{"compound": "orthorhombic LiSc2O3", "space_group": "Cmmm", "method": "r2SCAN", "volume [Å³ per atom]": 10.2}
{"compound": "tetragonal ZrTaRu2", "space_group": "P4/mmm", "method": "r2SCAN", "volume [Å³ per atom]": 16.5}
{"compound": "cubic Nb4CN3", "space_group": "Pm-3m", "method": "r2SCAN", "volume [Å³ per atom]": 10.9}
{"compound": "Pt3Al", "space_group": "Pm-3m", "method": "r2SCAN", "volume [Å³ per atom]": 14.7}
{"compound": "tetragonal ordered Zr0.5Ti1.5Ge", "space_group": "I4mm", "method": "r2SCAN", "volume [Å³ per atom]": 17.4}
{"compound": "hexagonal Zr2N2Po", "space_group": "P63/mmc", "method": "r2SCAN", "volume [Å³ per atom]": 17.4}
{"compound": "MgGa2SnAs4", "space_group": "I-42m", "method": "HSEsol", "volume [Å³ per atom]": 24.6}
{"compound": "cubic cesium hexachlorogermanate (Cs2GeCl6)", "space_group": "Fm-3m", "method": "rev-vdW-DF2", "volume [Å³ per atom]": 29.4, "lab value": "volume 29.56 Å³/atom (diffraction)"}
{"compound": "triclinic Li4Bi2O5", "space_group": "P-1", "method": "r2SCAN", "volume [Å³ per atom]": 12.9}
{"compound": "monoclinic Hf2Te", "space_group": "C2/m", "method": "r2SCAN", "volume [Å³ per atom]": 24.1}
{"compound": "orthorhombic Co2NiGe2", "space_group": "Pmma", "method": "r2SCAN", "volume [Å³ per atom]": 12.3}
{"compound": "orthorhombic gallium oxide (Ga2O3)", "space_group": "Cmc21", "method": "r2SCAN", "volume [Å³ per atom]": 14.3, "lab value": "Ga2O3 (C2/m): volume 10.44 Å³/atom (273 K, diffraction)"}
{"compound": "orthorhombic Cd3PI3", "space_group": "Cmc21", "method": "r2SCAN", "volume [Å³ per atom]": 36.8}
{"compound": "orthorhombic zinc silicon nitride (ZnSiN2)", "space_group": "Pmc21", "method": "r2SCAN", "volume [Å³ per atom]": 10.2}
{"compound": "orthorhombic CaRu2SiC", "space_group": "Cmcm", "method": "r2SCAN", "volume [Å³ per atom]": 15.1}
{"compound": "tetragonal CuZn2GaSe4", "space_group": "I-4", "method": "HSE06", "volume [Å³ per atom]": 22.6}
{"compound": "NaS2", "space_group": "I-42d", "method": "r2SCAN", "volume [Å³ per atom]": 22.6, "lab value": "volume 22.62 Å³/atom (diffraction)"}
{"compound": "triclinic Ba3Si2B6O16", "space_group": "P-1", "method": "r2SCAN", "volume [Å³ per atom]": 11.5, "lab value": "volume 11.49 Å³/atom (298 K, diffraction)"}
{"compound": "orthorhombic La2Ir5B4", "space_group": "Fmmm", "method": "r2SCAN", "volume [Å³ per atom]": 14.5}
{"compound": "MnZn8", "space_group": "I4/mmm", "method": "r2SCAN", "volume [Å³ per atom]": 14.1}
{"compound": "orthorhombic ZnBeO2", "space_group": "Pna21", "method": "r²SCAN+rVV10", "volume [Å³ per atom]": 8.9}
{"compound": "alpha-manganese molybdate", "space_group": "C2/m", "method": "r²SCANh", "volume [Å³ per atom]": 14.2, "lab value": "volume 14.23 Å³/atom (diffraction)"}
{"compound": "cubic ordered W0.5Mo0.5", "space_group": "Fd-3m", "method": "r2SCAN", "volume [Å³ per atom]": 15.8}
{"compound": "rhombohedral YAgAl2", "space_group": "R-3m", "method": "r2SCAN", "volume [Å³ per atom]": 19.5}